{"formula": "RbGaH4", "sg": "F-43m, No. 216", "case": "-0.5% biaxial strain parallel to (111)", "xc": "r2SCAN meta-GGA", "theoretical E_g^dir [eV]": 5.340}
{"formula": "Ag2CdThTe4", "sg": "P2/m", "xc": "HSE06 hybrid DFT", "theoretical E_g^dir [eV]": 1.325}
{"formula": "RbK2NaBr4", "sg": "P2/m, No. 10", "case": "lattice parameters set to RbK2NaI4 values", "xc": "HSE12s", "theoretical E_g^dir [eV]": 4.900}
{"formula": "Li7O2Cl3", "sg": "I4/mmm, No. 139", "case": "lattice parameters set to Li7O2Br3 values", "xc": "DD-RSH-CAM", "theoretical E_g^dir [eV]": 8.442}
{"formula": "Ba2Sr2P2O", "sg": "I4/mmm, No. 139", "xc": "HSE06 hybrid DFT", "theoretical E_g^dir [eV]": 1.254, "directionally averaged hole effective mass (harmonic mean) [m_0]": 0.349, "G_VRH [GPa]": 31.91, "VRH-averaged elastic modulus E [GPa]": 78.92, "elastic tensor component C11 [GPa]": 106.8, "elastic tensor component C12 [GPa]": 24.01}
{"formula": "ScCd3AlO6", "sg": "R3m, No. 160", "case": "at 16 gigapascals", "xc": "r2SCANh", "theoretical E_g^dir [eV]": 1.837}
{"formula": "TlSiS3", "sg": "P-31m", "xc": "DD-RSH-CAM", "theoretical E_g^dir [eV]": 1.996}
{"formula": "SrLi2Te2", "sg": "I4/mmm, No. 139", "xc": "HSE06 hybrid DFT", "theoretical E_g^dir [eV]": 2.558}
{"formula": "cobalt sulfoantimonide", "sg": "Pmn21, No. 31", "case": "lattice parameters set to CoAsS values", "experiment": "unstrained CoSbS (Pbca): band gap 0.69 eV (polycrystal, Arrhenius slope of the intrinsic resistivity above 700 K)", "xc": "HSE06 hybrid DFT", "remark": "doubtful", "theoretical E_g^dir [eV]": 1.228}
{"formula": "Pb3Zn3SeTe5", "sg": "P3m1", "case": "at 1.5 GPa", "xc": "B1WC", "theoretical E_g^dir [eV]": 1.148}
{"formula": "ScMoN3", "sg": "Ama2, No. 40", "case": "+3% biaxial strain parallel to (100)", "xc": "rMS-RPBEl", "theoretical E_g^dir [eV]": 1.493}
{"formula": "Cu2AlBSe4", "sg": "I-4, No. 82", "case": "+3% [001] uniaxial strain, lateral dimensions fixed", "xc": "HSEsol", "theoretical E_g^dir [eV]": 2.544, "E(ε) − E(0) [meV atom⁻¹]": 6.401, "stress along the uniaxial loading direction (positive for tension) [GPa]": 3.593}